SevenNet-l3i5 (machine-learned potential) predicts that Rb4IBr3F4 [Amm2] has a bulk modulus of 17 GPa. PBEsol gives HfZr2NbN4 [R3m, No. 160] a bulk modulus of 286 GPa. PBEsol predicts that Pd3PtSi4 [Pm] has a bulk modulus of 177 GPa. SevenNet-l3i5 (machine-learned potential) gives MnPt4Ni5 [P4/m, No. 83] a bulk modulus of 153 GPa. PET-OMat-S (machine-learned potential) gives Sc6Cu4AlIn [I4/mmm] a bulk modulus of 80 GPa. r2SCAN predicts that orthorhombic InS has a bulk modulus of 29 GPa. PBEsol gives V4Al5 [I4/mmm, No. 139] a bulk modulus of 142 GPa. PBEsol predicts that Sc4Pt2AgZn [R-3m, No. 166] has a bulk modulus of 120 GPa. MACE-MPA-0 (machine-learned potential) gives Y2Cu2Ga [C2/c, No. 15] a bulk modulus of 73 GPa. PET-MAD-S 1.6+D3(BJ) (machine-learned potential) predicts that ordered Hf0.6Ti0.4S2 [C2/m, No. 12] has a bulk modulus of 39 GPa. PBEsol predicts that Pt7ZnCu [P312, No. 149] has a bulk modulus of 257 GPa. PBEsol predicts that BaSr3SeTe3 [Amm2, No. 38] has a bulk modulus of 37 GPa. MACE-MPA-0 (machine-learned potential) predicts that Y2FeAl2Ga4 [I4/mmm, No. 139] has a bulk modulus of 77 GPa. MACE-MPA-0 (machine-learned potential) predicts that SrAsP2 [Cm] has a bulk modulus of 48 GPa. SevenNet-l3i5 (machine-learned potential) gives InGa3Al2N4P2 [C2, No. 5] a bulk modulus of 109 GPa. MACE-MPA-0 (machine-learned potential) gives Ca4SnGeTe6 [C2/m, No. 12] a bulk modulus of 40 GPa. PET-OMat-S (machine-learned potential) gives Sc2FeAl4Ge2 [I4/mmm] a bulk modulus of 91 GPa. PBEsol gives CsKSe [P4/nmm, No. 129] a bulk modulus of 16 GPa. PBEsol predicts that Cd2SnPbP4 [I-4, No. 82] has a bulk modulus of 61 GPa. r2SCAN predicts that Ti8AgPdZn2 [I4/mmm] has a bulk modulus of 130 GPa. PET-OMat-S (machine-learned potential) predicts that LaCo2Ga5 [Immm, No. 71] has a bulk modulus of 85 GPa. PET-OMAD-S (machine-learned potential) gives Ti4Nb2Mo [P-1] a bulk modulus of 124 GPa. PBEsol gives TiVW [P4/nmm, No. 129] a bulk modulus of 181 GPa. PBEsol predicts that Ba2Pt3Cu [R-3m, No. 166] has a bulk modulus of 107 GPa. PBEsol gives tetragonal zircon BiVO4 [I4_1/amd, No. 141] a bulk modulus of 122 GPa. In the lab, BiVO4 (C2/c) shows a bulk modulus of 150 GPa. PET-MAD-S 1.6 (machine-learned potential) predicts that FrLiHgSe2 [I-4m2, No. 119] has a bulk modulus of 25 GPa. PBEsol predicts that CuAgO2 [I4_122, No. 98] has a bulk modulus of 142 GPa. In experiments on CuAgO2 (C2/m), the bulk modulus is 118.2 GPa (high-pressure X-ray powder diffraction to 36 GPa). PET-OMAD-S (machine-learned potential) gives ScBiSe [P4/nmm] a bulk modulus of 56 GPa. PET-OMat-S (machine-learned potential) gives Co2AgAl [P3m1, No. 156] a bulk modulus of 137 GPa. PBEsol gives Zn2Sn2P3Sb [C2, No. 5] a bulk modulus of 65 GPa. PET-OMAD-S (machine-learned potential) gives SrCu2SiS4 [I-42m, No. 121] a bulk modulus of 62 GPa. PBEsol predicts that HfNb3C2N2 [Cm, No. 8] has a bulk modulus of 308 GPa.